Calculated properties

orthorhombic HfFe6Ga6 in No. 71, -1.5% biaxial strain in the (001) plane by DFT-LDA => unit-cell edge length a 4.790 angstrom, b-axis length 7.992 angstrom, lattice parameter c 8.446 angstrom, D_calc 9.571 g cm⁻³, mean distance to the closest neighbouring atom 2.452 angstrom, shortest Fe nearest-neighbour distance 2.395 angstrom
monoclinic WMo5N6 in No. 12, +1% uniaxial strain along [010] by GGA-PBEsol => unit-cell edge length a 14.67 angstrom, b-axis length 2.855 angstrom, lattice parameter c 5.647 angstrom, D_calc 10.50 g cm⁻³, mean distance to the closest neighbouring atom 2.154 angstrom, shortest W nearest-neighbour distance 2.148 angstrom
monoclinic InGaAs2 in No. 5, C2 order by GGA-PBE => unit-cell edge length a 13.31 angstrom, b-axis length 5.957 angstrom, lattice parameter c 8.466 angstrom, D_calc 5.225 g cm⁻³, mean distance to the closest neighbouring atom 2.539 angstrom, conventional-cell β 108.2 °
rhombohedral Al5AsSb4 in No. 160, -2% biaxial strain in the (0001) plane by GGA-PBEsol => unit-cell edge length a 4.209 angstrom, lattice parameter c 53.22 angstrom, D_calc 4.251 g cm⁻³, mean distance to the closest neighbouring atom 2.580 angstrom, shortest Al nearest-neighbour distance 2.467 angstrom, longest Al bond length in the first coordination shell 2.665 angstrom
GaInAsBi in P3m1 by DFT-LDA => unit-cell edge length a 4.321 angstrom, lattice parameter c 7.123 angstrom, D_calc 6.755 g cm⁻³, mean distance to the closest neighbouring atom 2.555 angstrom, shortest In nearest-neighbour distance 2.633 angstrom, longest In bond length in the first coordination shell 2.865 angstrom
Ba3Cd2As4 in C2/m, -0.5% biaxial strain in the (100) plane by GGA-PBE => unit-cell edge length a 17.28 angstrom, b-axis length 4.622 angstrom, lattice parameter c 7.366 angstrom, D_calc 5.696 g cm⁻³, mean distance to the closest neighbouring atom 2.915 angstrom, shortest Ba nearest-neighbour distance 3.317 angstrom; vs observed: Ba3Cd2As4 (C2/m): a = 17.089, b = 4.608, c = 7.304 Å (single crystal, 296 K, single-crystal X-ray diffraction, on the paper's own axes)
orthorhombic In2GaSb3 in No. 44, -3% uniaxial strain along [010] by r²SCAN => unit-cell edge length a 4.540 angstrom, b-axis length 13.20 angstrom, lattice parameter c 6.514 angstrom, D_calc 5.656 g cm⁻³, mean distance to the closest neighbouring atom 2.706 angstrom, shortest In nearest-neighbour distance 2.813 angstrom
monoclinic Au3CuSn4 in No. 10, -2.4% biaxial strain in the (010) plane by r²SCAN => unit-cell edge length a 5.326 angstrom, b-axis length 4.448 angstrom, lattice parameter c 7.260 angstrom, D_calc 10.90 g cm⁻³, mean distance to the closest neighbouring atom 2.709 angstrom, shortest Sn nearest-neighbour distance 2.751 angstrom
tetragonal KCa2V3O10 in No. 123 by PBE+U => unit-cell edge length a 3.731 angstrom, lattice parameter c 14.55 angstrom
monoclinic ZrTiV2Co4Si4 in No. 6, +1% biaxial strain in the (001) plane by GGA-PBE => unit-cell edge length a 6.197 angstrom, b-axis length 3.696 angstrom, lattice parameter c 6.890 angstrom, D_calc 6.199 g cm⁻³, mean distance to the closest neighbouring atom 2.380 angstrom, shortest Si nearest-neighbour distance 2.260 angstrom
TiWSi4 in F222 by DFT-LDA => unit-cell edge length a 4.629 angstrom, b-axis length 8.158 angstrom, lattice parameter c 8.491 angstrom, D_calc 7.126 g cm⁻³, mean distance to the closest neighbouring atom 2.493 angstrom
elpasolite (dipotassium sodium hexafluoroaluminate) by GGA-PBEsol => unit-cell edge length a 8.118 angstrom, D_calc 3.007 g cm⁻³, mean distance to the closest neighbouring atom 2.074 angstrom, shortest K nearest-neighbour distance 2.878 angstrom, longest K bond length in the first coordination shell 2.878 angstrom; vs observed: a = 8.122 Å (cubic elpasolite), density = 2.99 g/cm³ (elpasolite, given as specific gravity)
rhombohedral antimony arsenide in No. 160 by GGA-PBEsol => unit-cell edge length a 4.057 angstrom, lattice parameter c 10.57 angstrom, D_calc 6.501 g cm⁻³, mean distance to the closest neighbouring atom 2.737 angstrom; vs observed: a = 4.066, c = 10.889 Å (single crystal, 295 K, single-crystal X-ray diffraction); SbAs (hexagonal, R-3m): density = 6 g/cm³ (298 K)
Ta3SnS6 in P63/mcm by GGA-PBE => unit-cell edge length a 5.806 angstrom, lattice parameter c 14.71 angstrom, D_calc 6.604 g cm⁻³, mean distance to the closest neighbouring atom 2.523 angstrom, shortest Ta nearest-neighbour distance 2.482 angstrom, longest Ta bond length in the first coordination shell 2.496 angstrom
monoclinic La2ScAlO6 in No. 12, -1.5% biaxial strain in the (100) plane by r²SCAN => unit-cell edge length a 9.599 angstrom, b-axis length 5.445 angstrom, lattice parameter c 5.494 angstrom, D_calc 6.237 g cm⁻³, mean distance to the closest neighbouring atom 2.008 angstrom, shortest La nearest-neighbour distance 2.374 angstrom
cubic Ce3In in No. 221 by GGA-PBEsol => unit-cell edge length a 4.695 angstrom, D_calc 8.586 g cm⁻³, mean distance to the closest neighbouring atom 3.320 angstrom, shortest In nearest-neighbour distance 3.320 angstrom, longest In bond length in the first coordination shell 3.320 angstrom
Ge2MoCrTe6, 2D form by GGA-PBE => unit-cell edge length a 6.961 angstrom, mean distance to the closest neighbouring atom 2.622 angstrom, vertical height h between the lowest and highest atoms 3.480 angstrom, shortest Cr nearest-neighbour distance 2.784 angstrom, longest Cr bond length in the first coordination shell 2.784 angstrom
orthorhombic MnPdPtNi in No. 47, at 4 GPa by GGA-PBE => unit-cell edge length a 3.683 angstrom, b-axis length 3.827 angstrom, lattice parameter c 3.860 angstrom, D_calc 12.67 g cm⁻³, mean distance to the closest neighbouring atom 2.656 angstrom, shortest Pt nearest-neighbour distance 2.656 angstrom
Mo4Mn2Ru7 in R-3m by GGA-PBE => unit-cell edge length a 5.084 angstrom, lattice parameter c 26.31 angstrom
orthorhombic Hf2ZrNbO8 in No. 25, -1% biaxial strain in the (001) plane by GGA-PBEsol => unit-cell edge length a 3.520 angstrom, b-axis length 3.520 angstrom, lattice parameter c 10.24 angstrom, D_calc 8.754 g cm⁻³, mean distance to the closest neighbouring atom 2.047 angstrom, shortest O nearest-neighbour distance 2.028 angstrom
D022 titanium trialuminide by GGA-PBE => unit-cell edge length a 3.845 angstrom, lattice parameter c 8.613 angstrom, D_calc 3.360 g cm⁻³, mean distance to the closest neighbouring atom 2.719 angstrom; vs observed: a = 3.84, c = 8.596 Å (tI8), density = 3.4 g/cm³
hexagonal Y2MnFeO6 in No. 187, at 16 GPa by GGA-PBEsol (remark: not the ground state) => unit-cell edge length a 3.461 angstrom, lattice parameter c 10.83 angstrom, D_calc 5.688 g cm⁻³, mean distance to the closest neighbouring atom 1.916 angstrom, shortest Fe nearest-neighbour distance 1.782 angstrom, longest Fe bond length in the first coordination shell 1.998 angstrom
monoclinic Si6C5Ge in No. 8, at 12 GPa by GGA-PBE => unit-cell edge length a 16.68 angstrom, b-axis length 3.088 angstrom, lattice parameter c 5.556 angstrom, D_calc 3.700 g cm⁻³, mean distance to the closest neighbouring atom 1.900 angstrom, shortest Ge nearest-neighbour distance 2.191 angstrom
HfMoN2 in P-6m2 by GGA-PBEsol => unit-cell edge length a 3.606 angstrom, lattice parameter c 4.382 angstrom, D_calc 10.18 g cm⁻³, mean distance to the closest neighbouring atom 2.082 angstrom, shortest Hf nearest-neighbour distance 2.082 angstrom, longest Hf bond length in the first coordination shell 2.191 angstrom
sarcopside-type Ni3P2O8 in No. 14, at 6 GPa by GGA-PBEsol => unit-cell edge length a 5.660 angstrom, b-axis length 4.605 angstrom, lattice parameter c 9.897 angstrom, D_calc 4.715 g cm⁻³, mean distance to the closest neighbouring atom 1.649 angstrom, shortest P nearest-neighbour distance 1.528 angstrom; vs observed: Ni3P2O8 (P21/c): a = 5.83, b = 4.7, c = 10.107 Å (diffraction, on the paper's own axes)
bcc titanium by GGA-PBE => unit-cell edge length a 3.255 angstrom, D_calc 4.610 g cm⁻³, mean distance to the closest neighbouring atom 2.819 angstrom, min. NN distance for Ti 2.819 angstrom; vs observed: a = 3.299 Å (β, bcc), density = 4.4 g/cm³ (β, bcc, high-temperature phase)
InGa3Al4N8 in Pm by GGA-PBEsol => unit-cell edge length a 5.526 angstrom, b-axis length 3.186 angstrom, lattice parameter c 10.34 angstrom, D_calc 4.962 g cm⁻³, mean distance to the closest neighbouring atom 1.915 angstrom, conventional-cell β 90.13 °
chalcopyrite lithium gallium telluride by r²SCAN => unit-cell edge length a 6.366 angstrom, lattice parameter c 11.85 angstrom, D_calc 4.590 g cm⁻³, mean distance to the closest neighbouring atom 2.664 angstrom; vs observed: a = 6.338, c = 11.701 Å (chalcopyrite, 300 K, powder XRD)
tetragonal Rb2CaH4 in No. 139, -3% biaxial strain in the (110) plane by r²SCAN => unit-cell edge length a 4.453 angstrom, lattice parameter c 14.33 angstrom, D_calc 2.516 g cm⁻³, mean distance to the closest neighbouring atom 2.397 angstrom, shortest Rb nearest-neighbour distance 2.783 angstrom, longest Rb bond length in the first coordination shell 3.223 angstrom; vs observed: unstrained Rb2CaH4 (I4/mmm): a = 4.498, c = 14.829 Å (293 K, neutron powder diffraction)
monoclinic Ag5CuSn2 in No. 6, +2.4% biaxial strain in the (001) plane by r²SCAN => unit-cell edge length a 5.189 angstrom, b-axis length 4.840 angstrom, lattice parameter c 5.854 angstrom, D_calc 9.490 g cm⁻³, mean distance to the closest neighbouring atom 2.882 angstrom, shortest Ag nearest-neighbour distance 2.862 angstrom
hexagonal BaMn6Ni3P5 in No. 194 by GGA-PBE => unit-cell edge length a 6.763 angstrom, lattice parameter c 10.24 angstrom
tetragonal tungsten disilicide, +1% biaxial strain in the (001) plane by GGA-PBE => unit-cell edge length a 3.261 angstrom, lattice parameter c 7.841 angstrom, D_calc 9.562 g cm⁻³, mean distance to the closest neighbouring atom 2.603 angstrom, shortest W nearest-neighbour distance 2.625 angstrom, longest W bond length in the first coordination shell 2.645 angstrom; vs observed: unstrained WSi2 (MoSi2 type, I4/mmm): a = 3.212, c = 7.835 Å; unstrained WSi2 (tetragonal, I4/mmm): density = 9.857 g/cm³